With TPSS, we obtain for TaNbO5 (space group Pm) (+2.4% biaxial strain in the (001) plane) a calculated minimum direct band gap of 2.164 eV.

With rVV10, we obtain for C₈H₄As₂ (space group P2₁/c, no. 14) a volume of 15 Å3/atom.

With PBEsol, we obtain for VFe5S8 (space group Pm) (at 5 GPa) a D(E) averaged from about 0.4 eV below to about 0.4 eV above E_F of 0.685 states/eV per atom.

Calculations on InMoO₂ (space group R3̄m, no. 166) with r2SCAN yield a volume of 13 Å3/atom.

Calculations on Ag₂RaSiS₄ (space group I222, no. 23) with r2SCAN yield a volume of 24 Å3/atom.

With HSE06, we obtain for Hf₂BiKO₆ (space group R3, no. 146) an elastic constant C33 of 176.7 GPa, an elastic constant C44 of 75.12 GPa, an aggregate shear-wave velocity V_S of 3.046 km s⁻¹ and a Debye characteristic temperature from elastic data of 415.7 K.

With r2SCAN, we obtain for Al₃Ga₅N₄As₄ (space group R3m, no. 160) (on the lattice of Ga5Al3N4P4) a mean nearest-neighbour (NN) spacing of 2.081 angstrom and a mean distance between the arsenic site and the 4 closest atoms of 2.301 angstrom.

With r2SCAN, we obtain for CoRu₄V₅ (space group P4/mmm, no. 123) (-0.75% biaxial strain in the (001) plane) a spin polarization ratio near the Fermi energy of 68.99 %, a maximum site-projected spin moment of 1.520 μB, an E_strained − E_unstrained of 1.693 meV per atom and a direction-averaged in-plane stress σ_ip (positive for tension) of -2.526 GPa.

With HISS, we obtain for Mn₄WTa₅ (space group P4/mmm, no. 123) (at 12 GPa) a D(E) averaged from about 0.2 eV below to about 0.2 eV above E_F of 0.298 states/eV per atom.

Calculations on ordered AlAs₀.₃₇₅Sb₀.₆₂₅ (space group R3m, no. 160) (R3m order with 12% unlike pairs) with HSE06 yield a calculated minimum direct band gap of 1.167 eV and an E_rel (reference: R3m ordering, 25% unlike pairs) of -0.925 meV per atom.

Calculations on Au₂BaGe (space group P6₃/mmc, no. 194) with LDA yield a D(E) averaged from about 0.2 eV below to about 0.2 eV above E_F of 0.456 states/eV per atom.

Calculations on FeIr₅Ta₂ (space group Amm2, no. 38) with PBEsol+DMFT yield a highest long-lived on-site d-electron moment in the paramagnetic (PM) phase of 0.785 μB, a largest instantaneous d-shell magnetic moment of 1.927 μB and a quasiparticle mass renormalization of 1.412.

With PBEsol, we obtain for Co₉MoTa₂ (space group R3m, no. 160) a D(E) averaged from about 0.4 eV below to about 0.4 eV above E_F of 0.983 states/eV per atom.

With r2SCAN, we obtain for Sn5SiN8 (space group R-3m) a volume of 12 Å3/atom.

Calculations on ZrCu₂BeS₄ (space group C2, no. 5) with HSE06 yield a volume of 19 Å3/atom.

Calculations on Sn₇Rh₂Ca (space group I4/mmm, no. 139) with HSE06 yield a calculated band-gap energy of 0.0 eV.

With BEEF-vdW, we obtain for La2CI2 (space group P-3m1) a bulk modulus of 23 GPa.

With HSE06, we obtain for GaVO₄ (gallium vanadate) (space group Cmcm, no. 63) (on the lattice of AlVO4) a mean nearest-neighbour (NN) spacing of 1.731 angstrom and a mean distance between the gallium site and the 6 closest atoms of 1.957 angstrom.

Calculations on NiCO₃ (nickel carbonate) (space group R3̄c, no. 167) (+1% uniaxial strain along [1-100]) with r2SCAN (remark: not the ground state) yield a volume of 9 Å3/atom. Experimentally, unstrained NiCO3 (R-3c) has a volume of 9.05 Å³/atom (diffraction).

With TASK, we obtain for SnO2 (space group P6222) (remark: doubtful) a reciprocal of the direction-averaged inverse hole effective mass of 7.270 m0.

Calculations on CoAg₂SiTe₄ (space group I4̄2m, no. 121) with PBEsol+DMFT yield a highest long-lived on-site d-electron moment in the paramagnetic (PM) phase of 1.900 μB and a largest instantaneous d-shell magnetic moment of 2.009 μB.

With DD-r2SCANH, we obtain for AlAg₂NaF₆ (space group Fm3̄m, no. 225) (at 3 GPa) a calculated minimum direct band gap of 7.104 eV.

Calculations on Zr2Te (space group Cmcm) (+1.5% biaxial strain in the (010) plane) with r2SCAN yield a volume of 23 Å3/atom.

With rev-vdW-DF2, we obtain for SnTe₂ (tin ditelluride) (space group P6₃mc, no. 186) (-3% biaxial strain in the (0001) plane) (remark: doubtful: it relaxed to a cell whose proportions differ from the given one's by over 8%) a volume of 31 Å3/atom.